DFT results

monoclinic Hf2S2SnTe6Ti (P2/m) was studied in HSEsol, where its calculated energy gap equals 0.00 eV.

the trigonal LiRhSe2(10-10) surface (P-3m1) (6.5 Å film) was studied in PET-MAD-S 1.6 (machine-learned potential), where its surface energy equals 0.74 J/m2.

Within DFT (r2SCAN), the neutral magnesium vacancy (site 1 of 3) in trigonal Mg2Pt3Zr (P-3m1) (36-atom cell) is found to have a mean radial displacement of the defect's first coordination shell (positive outward) of -0.170 Å and a maximum displacement of a host atom from its unrelaxed position of 0.245 Å.

Chlorine substituting for selenium in monoclinic BiSc4SeTe2 (P2/m) (1 in 4) was studied in hybrid DFT (HSE06), where its electronic density of states near the Fermi level (within about 0.4 eV) equals 0.370 states/eV per atom.

Within PET-OMat-S+D3(BJ) (machine-learned potential), the neutral nickel vacancy in cubic GaNiTa (F-43m) (24-atom cell, from the pure elements) is found to have a defect formation energy of 2.67 eV.

Within DFT-PBEsol, monoclinic As3Ga8N2PSb2 (C2) is found to have an average volume per atom of 20.0 Å³ per atom.

Within hybrid DFT (HSE06), the neutral magnesium vacancy in tetragonal Ge3Mg4Sr (P4/mmm) (32-atom cell, from the pure elements) (remark: doubtful: it includes the strain energy of another functional's geometry) is found to have a defect formation energy of 1.36 eV.

Within DFT-PBEsol, the rhombohedral C3NTi2Zr2(11-20) surface (R-3m) (6.3 Å film) is found to have an electronic density of states near the Fermi level (within about 0.2 eV) of 0.455 states/eV per atom.

Within DFT (r2SCAN), S substituting for N (site 2 of 2) in Mg3HfTi2N6 (C2/m) (1 in 18) is found to have a calculated largest Eg near the Fermi energy of 1.043 eV and a calculated occupied-unoccupied gap of 0.000 eV.

monoclinic Br4Cl2H2KRb7 (Cm) was studied in PET-OMat-S (machine-learned potential), where its average volume per atom equals 37.9 Å³ per atom.

Within RS-DDH, a neutral native francium interstitial in cubic francium astatide (Pm-3m) (32-atom cell) (remark: doubtful: the k-mesh, or the interpolation on it, may be too coarse) is found to have a calculated largest Eg near the Fermi energy of 3.176 eV.

the orthorhombic ClCsO2(100) surface (Cmcm) (12.9 Å film) was studied in PBEsol+D3, where its electron affinity equals 1.98 eV.

tetragonal cobalt distannide (I4/mcm) was studied in DFT (LDA), where its electronic density of states near the Fermi level (within about 0.4 eV) equals 0.564 states/eV per atom.

O substituting for Cl (6-fold site) in Tl5Cl3Br2 (C2/m) (16.7% O) was studied in DFT (r2SCAN), where its lattice constant a equals 16.33 Å, its lattice parameter b equals 4.380 Å, its c-axis lattice parameter equals 11.54 Å, its average of the 6 shortest interatomic distances from the doping site equals 2.836 Å and its relative change in volume per atom equals -4.853 %.

orthorhombic AgCo3 (Pmmn) was studied in DFT (r2SCAN), where its bulk modulus B equals 132 GPa.

monoclinic Hg2Mg2STe3 (Cm) was studied in HISS, where its calculated energy gap equals 0.55 eV.

A thin (100)-oriented layer of FePt2Ti (about 8 Å thick ({110} on the underlying tetragonal axes), with Mn for the outermost Fe) was studied in DFT (r2SCAN) (remark: doubtful), where its electron work function equals 4.43 eV.

Within optPBE-vdW, the (001) surface of LaIn3Bi2 (C2/c) (13.8 Å film) (remark: doubtful: it includes the strain energy of another functional's geometry) is found to have a surface energy of 0.41 J/m2.

Within PBEsol+DMFT, the rhombohedral Ni2Pd2Zn3(001) surface (R-3m) (12.0 Å film) is found to have a largest long-lived d-shell local moment in the paramagnetic state of 0.189 Bohr magnetons, a max. d-shell μ_inst of 0.941 Bohr magnetons and a quasiparticle mass enhancement factor m*/mb of 1.500.

Within DFT (r2SCAN), orthorhombic Ag2CdSiTe4 (Fmm2) is found to have a calculated energy gap of 0.62 eV.

Within optB88-vdW, neutral boron at an interstitial site in tetragonal AsLa8Si5 (I-4) (28-atom cell, from the pure elements) (remark: doubtful: it includes the strain energy of another functional's geometry) is found to have a defect formation energy of 0.64 eV.

orthorhombic Ge6Nb2Ta (C222) was studied in DFT-PBEsol, where its Debye temperature from elastic constants equals 465.0 K.

trigonal SSe5Sn3 (P31m) was studied in vdW-DF3-opt1, where its calculated energy gap equals 0.52 eV. When SSe5Sn3 (alloy, P-3m1) is measured, the optical gap is 1.41 eV (300 K, piezoreflectance).

A thin (110)-oriented layer of Br6Cs2NaTi (about 8 Å thick) was studied in DFT-PBEsol, where its electron affinity equals 3.91 eV.